| Compound | Symmetry | System | Functional | Remark | Result | measured |
|---|---|---|---|---|---|---|
| B1 ZrC | - | - | HSE06+D3 | - | theoretical band gap 0.00 eV | - |
| SeO2 | P42/mbc | - | HSEsol | - | theoretical least direct gap 5.47 eV | - |
| D022 TiAl$_3$ | - | - | optB86b-vdW | - | volume 15.8 Å³/atom | - |
| BaMnO3 | P63mc | on the r2SCAN+U structure | PBEsol with its own U and V | - | theoretical band gap 2.63 eV | - |
| B20 FeSi | - | - | AM05 | - | theoretical least direct gap 0.15 eV | smallest direct gap 0.08 eV (single crystal, 4.2 K, infrared reflectivity and THz spectroscopy) |
| geikielite (MgTiO$_3$) | R$\bar{3}$, no. 148 | - | MS2 | - | bulk modulus 180 GPa | bulk modulus 161 GPa (single crystal, high-pressure single-crystal X-ray diffraction) |
| AlB2-type MgB$_2$ | P6/mmm, no. 191 | - | SCAN | - | volume 9.4 Å³/atom | volume 9.68 Å³/atom (diffraction) |
| C15 SmRh$_2$ | - | - | optB88-vdW | - | volume 18.3 Å³/atom | volume 17.61 Å³/atom (diffraction) |
| BaCuB$_2$O$_5$ | C2, no. 5 | - | HSE06+D3 | - | electronic permittivity 2.97 | - |
| jadarite (NaLiHSiB$_3$O$_8$) | - | - | LAK | - | volume 9.8 Å³/atom | volume 9.90 Å³/atom (298 K, diffraction) |
| cubic ZrO$_2$ | - | - | LDA | - | theoretical least direct gap 3.79 eV | ZrO2 (monoclinic, P21/c): smallest direct gap 5.3 eV (electron energy loss spectroscopy) |
| indium telluride In$_2$Te$_3$ | Imm2, no. 44 | - | revPBE+D3 | - | formation energy -0.22 eV/atom | In2Te3 (F-43m): formation enthalpy -192 kJ/mol |
| hexagonal Pd$_2$Si | - | - | HSE | - | net magnetic moment 0.00 μB/atom | - |
| α-La$_2$S$_3$ | - | - | BLYP | - | lattice constant a 7.816 Å; lattice constant b 4.220 Å; lattice constant c 16.209 Å | a = 7.66, b = 4.22, c = 15.95 Å (diffraction, on the paper's own axes) |
| rock salt PbTe | - | - | BEEF-vdW | - | theoretical least direct gap 0.95 eV | smallest direct gap 0.32 eV (rocksalt, 300 K, direct) |
| praseodymium scandium oxide PrScO$_3$ | Pnma, no. 62 | - | B3LYP | 4f levels left out | theoretical least direct gap 6.30 eV | band gap 4.74 eV |
| hcp Tb | P63/mmc | - | vdW-DF-cx | - | elastic constant C33 87.2 GPa; elastic constant C44 22.0 GPa; elastic constant C66 25.7 GPa | C33 72.25 GPa (α, hcp, single crystal, 300 K, adiabatic), C44 21.8 GPa (hexagonal, single crystal, 298 K) |
| CuAl2-type Zr$_2$Ni | - | - | r2SCAN+rVV10 | - | spin moment of Ni 0.00 μB | - |
| antifluorite K$_2$O | Fm$\bar{3}$m, no. 225 | - | PBE0 | - | theoretical least direct gap 4.32 eV | - |
| cubic CaF$_2$ | - | - | r²SCAN | - | electronic permittivity 2.19 | electronic permittivity 2.044 (fluorite, 200 K) |
| Heusler Pd$_2$TiSn | Fm$\bar{3}$m, no. 225 | at the r2SCAN geometry | RPA | - | cohesive energy 4.45 eV per atom | - |
| antifluorite K2Se | Fm-3m | - | revPBE+D3 | - | volume 37.0 Å³/atom | volume 37.69 Å³/atom (diffraction) |
| Pd-Sn compound PdSn$_2$ | I4$_1$/acd, no. 142 | - | AM05 | - | formation energy -0.43 eV/atom | formation enthalpy -150 kJ/mol (at 300 K, by direct drop calorimetry) |
| HoFeO$_3$ perovskite | - | - | B3LYP | of the electrons alone, at long wavelengths | refractive index 2.30; birefringence 0.0620 | size of the birefringence 0.042 (orthorhombic perovskite, at 633 nm) |
| HoPt2 | Fd-3m | - | RPBE | - | lattice constant a 7.725 Å | a = 7.591 Å (powder X-ray diffraction) |
| ThOS | P4/nmm, no. 129 | - | r²SCAN | - | lattice constant a 3.977 Å; lattice constant c 6.772 Å | a = 3.95, c = 6.74 Å |
| ytterbium silver germanide YbAgGe | P$\bar{6}$2m, no. 189 | - | vdW-DF2 | - | isotropic shear modulus 13.9 GPa; isotropic Young's modulus 37.9 GPa; isotropic Poisson's ratio 0.359; elastic constant C11 61.3 GPa; elastic constant C12 27.0 GPa; elastic constant C13 46.7 GPa | C11 61.8 GPa (ZrNiAl type, single crystal, 4.2 K, ultrasonic phase comparison) |
| Ni3B | Pnma | - | optB86b-vdW | - | lattice constant a 5.155 Å; lattice constant b 6.598 Å; lattice constant c 4.374 Å | a = 5.227, b = 6.613, c = 4.39 Å (powder XRD, on the paper's own axes) |
| Ca(OH)$_2$ | P$\bar{3}$m1, no. 164 | - | SCAN | - | volume 10.6 Å³/atom | volume 10.96 Å³/atom (diffraction) |
| calcite-type FeBO$_3$ | - | - | rev-vdW-DF2 | - | spin moment of Fe 3.67 μB | ordered moment 4.7 μB (for Fe, 77 K) |
| B1 PbS | - | - | r2SCANh | - | highest phonon at Γ with LO-TO splitting 229 cm⁻¹; LO phonon at Γ 229 cm⁻¹ | zone-centre LO phonon 212 cm⁻¹ (cubic) |
| zircon-type LuPO$_4$ | - | - | rev-vdW-DF2 | - | isotropic shear modulus 71.9 GPa; isotropic Young's modulus 187 GPa; isotropic Poisson's ratio 0.300; elastic constant C11 294 GPa; elastic constant C12 31.4 GPa; elastic constant C13 102 GPa | shear modulus 73.3 GPa (Hill average of elastic constants measured by Brillouin scattering), Young's modulus 192.1 GPa (Hill average of elastic constants measured by Brillouin scattering), Poisson's ratio 0.31 (Hill average of elastic constants measured by Brillouin scattering), C11 320 GPa (Brillouin scattering), C12 36 GPa (Brillouin scattering), C13 115 GPa (Brillouin scattering) |